Simulation summary

Task: estimate the vdW-DF-cx result for Tl₂PbSb₂O₅ (space group Cm, No. 8) (no spin).
Answer: volume per atom 19.7 A^3/atom

When CeCuGe (P63/mmc) is measured, the volume is 21.28 Å³/atom (diffraction).
Task: estimate the PBE result for CeCuGe (space group P6₃/mmc, No. 194).
Answer: volume per atom 20.7 A^3/atom

Task: estimate the rev-vdW-DF2 result for PbSnTe2 (space group R-3m).
Answer: volume per atom 33.5 A^3/atom

Q: What does r2SCAN give for YRu₂Be₂ (space group I4/mmm, No. 139) (no spin)?
A: The volume per atom is 14.8 A^3/atom.

Task: estimate the r²SCAN+rVV10 result for RbNbV₂O₈ (space group Pnma, No. 62).
Answer: volume per atom 14.9 A^3/atom

In experiments on CrB (Cmcm), the volume is 8.55 Å³/atom (diffraction).
Q: What does r2SCAN give for CrB (space group I4₁/amd, No. 141)?
A: The volume per atom is 10.2 A^3/atom.

Q: What does r²SCAN+U give for KSrCrF₆ (space group P6₃, No. 173)?
A: The volume per atom is 13.5 A^3/atom.

In the lab, KMgSb (P4/nmm) shows a volume of 31.65 Å³/atom (diffraction).
Task: estimate the r2SCAN result for KMgSb (space group P4/nmm, No. 129).
Answer: volume per atom 31.9 A^3/atom

Task: estimate the r²SCAN+rVV10 result for Cs2LiScI6 (space group R-3m).
Answer: volume per atom 39.6 A^3/atom

Task: estimate the r2SCAN result for K2HfS3 (space group Cmc21).
Answer: volume per atom 28.8 A^3/atom

Q: What does r2SCAN give for K₅Ni₂O₆ (space group C2/m, No. 12)?
A: The volume per atom is 19.1 A^3/atom.

Task: estimate the r2SCAN result for KSi3AsSe5 (space group Cm).
Answer: volume per atom 30.5 A^3/atom

Q: What does r2SCAN give for RbMnPdF₆ (space group I4̄m2, No. 119)?
A: The volume per atom is 15.3 A^3/atom.

Q: What does optB86b-vdW give for SbNH3Cl5 (space group P1)?
A: The volume per atom is 21.1 A^3/atom.

Task: estimate the r2SCAN result for HgSc₂F₈ (space group C2/m, No. 12).
Answer: volume per atom 11.2 A^3/atom

Q: What does r2SCAN give for Cs2RhH5 (space group Fmm2)?
A: The volume per atom is 22.4 A^3/atom.

Task: estimate the PBE result for LiBe₂H₅ (space group P2, No. 3).
Answer: volume per atom 9.0 A^3/atom

Q: What does r2SCAN give for NaLuO₂ (space group P4/mmm, No. 123)?
A: The volume per atom is 12.1 A^3/atom.

In experiments on K2Cd(SeO3)2 (R-3m), the volume is 16.14 Å³/atom (298 K, diffraction).
Task: estimate the HSE06 result for K₂Cd(SeO₃)₂ (space group R3̄m, No. 166).
Answer: volume per atom 16.4 A^3/atom

Q: What does r²SCAN+U give for CoAlBO₄ (space group I4̄, No. 82)?
A: The volume per atom is 10.2 A^3/atom.

Task: estimate the r2SCAN result for KBa₂BrO₆ (space group Fm3̄m, No. 225).
Answer: volume per atom 15.0 A^3/atom

Q: What does PBE give for Sr₂MgBi₂ (space group Ibam, No. 72)?
A: The volume per atom is 36.3 A^3/atom.

Task: estimate the r2SCAN result for PdSnF₆ (space group Fm3̄m, No. 225).
Answer: volume per atom 17.6 A^3/atom

Q: What does r2SCAN give for CaCd₂F₆ (space group Immm, No. 71)?
A: The volume per atom is 13.2 A^3/atom.

Q: What does r2SCAN give for NaAgI₂ (space group R3̄m, No. 166)?
A: The volume per atom is 31.2 A^3/atom.

Experimentally, MgS (Fm-3m) has a volume of 17.61 Å³/atom (diffraction).
Task: estimate the r2SCAN result for wurtzite MgS (space group P6₃mc, No. 186).
Answer: volume per atom 22.7 A^3/atom

Task: estimate the r2SCAN result for NaLiSb₂O₄ (space group P1̄, No. 2).
Answer: volume per atom 16.6 A^3/atom

Task: estimate the PBE result for Np₃Ru₄In₅ (space group P4/mmm, No. 123).
Answer: volume per atom 20.6 A^3/atom

Q: What does PBE give for W5AlC6 (space group R-3m)?
A: The volume per atom is 10.3 A^3/atom.

Task: estimate the HSE06 result for PbAu₂F₈ (space group P422, No. 89).
Answer: volume per atom 26.0 A^3/atom

Task: estimate the PBE result for Rb₂LuCl₅ (space group Fddd, No. 70).
Answer: volume per atom 40.7 A^3/atom

Q: What does r²SCAN+rVV10 give for ThIrBr (space group P3̄m1, No. 164)?
A: The volume per atom is 27.8 A^3/atom.